DFT results

Sr$_{2}$Cu$_{3}$O$_{5}$ [Cmmm], +2% biaxial strain in the (010) plane by r2SCAN+SOC → volume 13.5 Å³ per atom
Na$_{2}$H$_{4}$InO$_{4}$Br [P4/nmm] by GAM → volume 14.5 Å³ per atom
Mg$_{4}$La$_{2}$AuAg [Amm2] by PBEsol → volume 24.2 Å³ per atom
TiCrSb [Pnma] by PET-OMat-S (machine-learned potential) → volume 17.5 Å³ per atom
AsF$_{4}$ [P1] by CHGNet 0.3.0+D3(BJ) (machine-learned potential) → volume 14.9 Å³ per atom
SrNiGe$_{3}$ [I4mm] by PET-OMat-S (machine-learned potential) → volume 19.5 Å³ per atom
ferrous tungstate (FeWO$_{4}$) [P-1] by PBEsol (remark: doubtful: it relaxed to a cell whose proportions differ from the given one's by over 8%) → volume 10.8 Å³ per atom [expt.: FeWO4 (P2/c): volume 11.26 Å³/atom (diffraction)]
Ga$_{3}$AlPAs$_{3}$ [Pmm2], +1.5% uniaxial strain along [100] by r2SCAN → volume 22.3 Å³ per atom